Simulation summary

We ran GGA-PBE on HfO8Si2Ti in I-4m2, #119 (-1.2% biaxial strain parallel to (001)) and found that its cell length a is 6.422 angstrom, its c is 6.017 angstrom, its density ρ is 5.494 g/cm3, its average nearest-neighbor distance is 1.702 angstrom, its shortest bond length from Hf to its first coordination sphere is 2.063 angstrom and its distance from Hf to its farthest first-shell neighbor is 2.282 angstrom.
We ran PET-MAD-S 1.6+D3(BJ) (machine-learned potential) on In4Te2SeS in P3m1 (P3m1 order with 0% unlike pairs) and found that its cell volume per atom is 31.5 Å³ per atom.
When CdN2Si in P3m1, #156 is calculated with r2SCAN0, the calculated direct gap Eg,dir is 1.341 eV.
When wurtzite aluminium phosphide in P6_3mc, #186 is calculated with DFT-LDA, the min. optical phonon freq. at Γ (imag. as negative) is 99.81 cm-1 and the average ε∞ is 8.415. Experimentally, AlP (cubic, F-43m) has an electronic permittivity of 7.6.
We ran PBE+D3(BJ) on ordered W0.5Mo0.5S2 in P-6m2, #187 (+1.5% biaxial strain parallel to (0001)) and found that its min. optical phonon freq. at Γ (imag. as negative) is 31.50 cm-1 and its average ε∞ is 12.40.
We ran GGA-PBE on Hf2O8TiZr in I-42m, #121 (+3% biaxial strain parallel to (001)) and found that its strain perpendicular to the (001) plane is -1.699 %.
We ran r2SCAN+rVV10 on CsCl-type thallous iodide and found that its transverse wave speed cT in a polycrystalline solid is 1.177 km/s and its Debye temperature derived from elastic moduli is 117.6 K. In experiments on TlI (Cmcm), the Debye temperature is 103 K (polycrystal, calorimetric, specific heat at 1.7-20 K).
When C2Fe3Ga2Mo3 in P-4m2, #115 is calculated with r²SCAN, the magnetic moment is 0.63 Bohr magnetons per atom.
When Cd2MgS2Se in P3m1, #156 is calculated with SevenNet-l3i5 (machine-learned potential), the Voigt–Reuss–Hill shear modulus is 15.99 GPa, the E_VRH is 43.25 GPa, the c11 is 74.44 GPa, the c12 is 37.91 GPa, the c13 is 33.45 GPa and the c33 is 79.92 GPa.
When Na2CaOF2 in P4/mmm (+1% biaxial strain in the (001) plane) is calculated with PET-OMat-S+D3(BJ) (machine-learned potential), the cell volume per atom is 16.8 Å³ per atom.
When W2Mo2S5Se3 in P3m1 (+2.4% biaxial strain in the (0001) plane) is calculated with PET-MAD-S 1.6+D3(BJ) (machine-learned potential), the min. optical phonon freq. at Γ (imag. as negative) is 13.10 cm-1.
We ran r²SCAN on LaNaS6Ti2 in P4/mmm, #123 and found that its DOS near EF (about ±0.2 eV) is 0.116 states/eV per atom.
When ordered CaMg1.75Zn0.25 in Amm2, #38 (-1% biaxial strain parallel to (001)) is calculated with GGA-PBEsol, the distance from Zn to its farthest first-shell neighbor is 3.521 angstrom and the strain perpendicular to the (001) plane is 0.594 %.
When a 2D sheet of zirconium nitride iodide is calculated with HSE06@PBE, the calculated direct gap Eg,dir is 3.032 eV.
We ran GGA-PBEsol on AlGa2Sb3 in Imm2, #44 and found that its bulk modulus is 53 GPa.
When matlockite ClFPb is calculated with AM05, the average ε∞ is 4.661, the isotropically averaged refractive index n(λ → ∞) is 2.159 and the linear birefringence (e-ray index minus o-ray index) is -0.134. Experiment gives it a refractive index of 2.1 (matlockite, at 589 nm).
When PtPdNi2Ge4 in Pm is calculated with GGA-PBEsol (remark: doubtful: it includes the strain energy of another functional's geometry), the formation energy from the elements is -0.41 eV atom⁻¹.
When AlMnO3 in P-1, #2 (+1.2% biaxial strain parallel to (001)) is calculated with GGA-PBE, the magnetic moment is 0.00 Bohr magnetons per atom.
When C2Fe3Ni3 in C2, #5 is calculated with GGA-PBE, the magnetic moment is 0.76 Bohr magnetons per atom.
When scandium orthoaluminate in R3m, #160 (-2% [11-20] uniaxial strain) is calculated with GGA-PBEsol, the cell length a is 3.207 angstrom, the c is 17.57 angstrom, the density ρ is 3.871 g/cm3, the average nearest-neighbor distance is 1.906 angstrom, the shortest bond length from Al to its first coordination sphere is 1.838 angstrom and the distance from Al to its farthest first-shell neighbor is 1.910 angstrom. Experimentally, unstrained ScAlO3 (perovskite, Pnma) has a density of 4.28 g/cm³.
When GaO3Sc in Pnma, #62 is calculated with PBEsol0, the calculated direct gap Eg,dir is 6.396 eV.
When CoGePt3Si3 in Pm, #6 (+0.75% [100] uniaxial strain) is calculated with PET-OMat-S (machine-learned potential), the strain energy per atom is 0.367 meV per atom and the uniaxial stress σ (positive in tension) is 1.067 GPa.
When TiMoSi4 in P2/c is calculated with MACE-MPA-0 (machine-learned potential), the cell volume per atom is 13.8 Å³ per atom.
When SiGe in P3m1 is calculated with GW (G0W0@PBE), the calculated energy gap is 0.91 eV. In experiments on Si0.5Ge0.5 (alloy, amorphous), the optical gap is 1.43 eV (film, hydrogenated a-Si,Ge:H, about 50 at.% Ge, magnetron sputtered, Tauc plot).